DFT (PBEsol) gives cuprous aluminum chloride (CuAlCl4) in #112 an a of 5.400 angstrom and a length of lattice vector c of 9.877 angstrom. In experiments on it, a = 5.441, c = 10.113 Å (single crystal, single-crystal X-ray diffraction).